First-principles data

* Bi2Te3 (bismuth(III) telluride) (R-3m), -2.25% biaxial strain in the (0001) plane, other dimensions held: LDA (remark: doubtful: the gap is so narrow that the bands may be inverted) electron effective mass m* 0.07 m_0; vs lab value: unstrained Bi2Te3 (tetradymite, R-3m): electron mass 0.58 m_e (density-of-states)
* barium calcium manganese oxide Ba3CaMn4O12 (P-3m1): HSE06 (remark: not the ground state) magnetic moment 0.6 μB/atom
* L12 Fe3Pd (Pm-3m), no spin: SCAN DOS within ~0.4 eV of EF 1.597 states/eV per atom, energy difference E − E(FM start) 972.7 meV per Fe atom
* gallium scandium nitride GaSc2N3 (P3m1): r2SCAN volume per atom 13 Å^3/atom
* scandium gallium aluminum nitride ScGaAlN3 (P3m1): LDA volumetric mass density 5.390 g/cm^3, average nearest-neighbour interatomic distance 2.089 Å, lattice constant a 2.999 Å, c lattice constant 7.262 Å, average Ga-site bond length (6 nearest neighbors) 2.108 Å
* tantalum niobium oxide TaNbO5 (C2/m), -1% uniaxial strain along [010]: PBE total energy per atom referenced to zero strain 2.292 meV atom⁻¹, uniaxial normal stress (compression negative) -4.585 GPa
* SrBaTi2O6 (P4/mmm), -1% biaxial strain in the (001) plane: PBEsol (remark: doubtful) reciprocal of the direction-averaged inverse hole effective mass 1.123 m_0
* gallium aluminum arsenide Ga3AlAs4 (P3m1), +0.75% uniaxial strain along [0001]: PBEsol average strain perpendicular to the loading direction -0.136 %
* zirconium niobium nitride ZrNb5N6 (Cmmm), at 6 GPa: optB88-vdW DOS within ~0.4 eV of EF 0.440 states/eV per atom
* indium gallium arsenide InGaAs2 (P3m1), +1.5% biaxial strain in the (11-20) plane: PET-OMat-S+D3(BJ) (machine-learned potential) wavenumber of the lowest-lying optical phonon at the Brillouin zone centre (negative if imaginary) 41.98 cm^-1
* beta-tridymite SiO2 (P63/mmc), -3% biaxial strain in the (11-20) plane: PBE electron effective mass m* 0.59 m_0; vs lab value: SiO2 (amorphous): electron mass 0.5 m_e (film, tunnelling effective mass, thermally grown thin oxide, Fowler-Nordheim tunnelling)
* ZnO (zinc(II) oxide) (P4/nmm): LDA (remark: without LO-TO splitting) highest Γ-point phonon frequency 605 cm^-1; vs lab value: ZnO (P63mc): highest zone-centre phonon 551.7 cm⁻¹ (single crystal, 10 K, inelastic neutron scattering)
* molybdenum rhenium sulfide MoReS4 (P-6m2): rVV10 formation energy -0.7 eV atom⁻¹
* TiNiGeSi (Pm), +1% uniaxial strain along [100]: PET-OMat-S (machine-learned potential) total energy per atom referenced to zero strain 0.524 meV atom⁻¹, uniaxial normal stress (compression negative) 1.224 GPa
* cobalt nickel silicide Co3NiSi8 (Cmmm), at 5 GPa: PBEsol DOS within ~0.4 eV of EF 0.249 states/eV per atom
* KLaTi2O6 (I-42m), +2% uniaxial strain along [001]: PBEsol volume per atom 12 Å^3/atom
* fresnoite-type K2V3O8: r2SCAN maximum atom-resolved spin moment 0.950 μB; vs lab value: ordered moment 0.72 μB (single crystal, for V, 1.6 K, single-crystal neutron diffraction)
* strontium calcium telluride SrCaTe2 (P4/mmm): PBEsol+D3 volume per atom 33 Å^3/atom
* Ge4SSe7 (C2), +1.5% biaxial strain in the (010) plane, other dimensions held: PET-OMat-S+D3(BJ) (machine-learned potential) (remark: doubtful: it relaxed to a cell whose proportions differ from the given one's by over 8%) total energy per atom referenced to zero strain 2.322 meV atom⁻¹, ⟨σ∥⟩ (tension positive) 0.921 GPa
* InGaAsBi (Cm): MACE-MPA-0 (machine-learned potential) formation energy -0.1 eV atom⁻¹
* LaAgAl3 intermetallic (I4mm), on the lattice of LaCuAl3: PET-MAD-S 1.6 (machine-learned potential) (remark: without LO-TO splitting) highest Γ-point phonon frequency 360 cm^-1
* TlAuBi2 intermetallic (P4/mmm): PBEsol DOS within ~0.2 eV of EF 0.520 states/eV per atom
* Bi3SbTe6, 2D slab: RPBE ionization potential (IP) 5.2 eV
* Ni3P (trinickel phosphide) (Pm-3m): PBEsol volumetric mass density 8.371 g/cm^3, average nearest-neighbour interatomic distance 2.440 Å, lattice constant a 3.450 Å, average P-site bond length (12 nearest neighbors) 2.440 Å; vs lab value: Ni3P (I-4): density 7.833 g/cm³ (x-ray)
* NbP (niobium monophosphide) (F-43m): PET-OMAD-S (machine-learned potential) volume per atom 21 Å^3/atom
* rock-salt rubidium bromide (Fm-3m), at 4 GPa: r2SCAN reciprocal of the direction-averaged inverse hole effective mass 1.157 m_0
* tungsten titanium vanadium oxide WTi2VO8 (Pm): LDA DOS within ~0.4 eV of EF 0.386 states/eV per atom, degree of spin polarisation around EF 35.97 %, maximum atom-resolved spin moment 1.412 μB
* beryllium zinc telluride BeZn3Te4 (Pm): PBE volumetric mass density 5.386 g/cm^3, average nearest-neighbour interatomic distance 2.566 Å
* In2Al4N5Sb (P3m1), +2% biaxial strain in the (0001) plane: r2SCAN+rVV10 DOS within ~0.4 eV of EF 0.111 states/eV per atom
* barium manganese antimonide BaMnSb2 (I4/mmm), +3% biaxial strain in the (001) plane, other dimensions held: PBEsol maximum atom-resolved spin moment 3.719 μB, total energy per atom referenced to zero strain 16.28 meV atom⁻¹, ⟨σ∥⟩ (tension positive) 2.866 GPa; vs lab value: BaMnSb2 (I4/mmm): ordered moment 3.95 μB (for Mn, at 4 K, by neutron diffraction, on a single crystal)
* tungsten molybdenum sulfide WMo2S6 (Cm), +1.5% uniaxial strain along [010], other dimensions held: PBE+D3(BJ) total energy per atom referenced to zero strain 2.617 meV atom⁻¹, uniaxial normal stress (compression negative) 3.405 GPa
* CaAg3 intermetallic (I4/mmm): PBE (remark: doubtful: it includes the strain energy of another functional's geometry) formation energy -0.2 eV atom⁻¹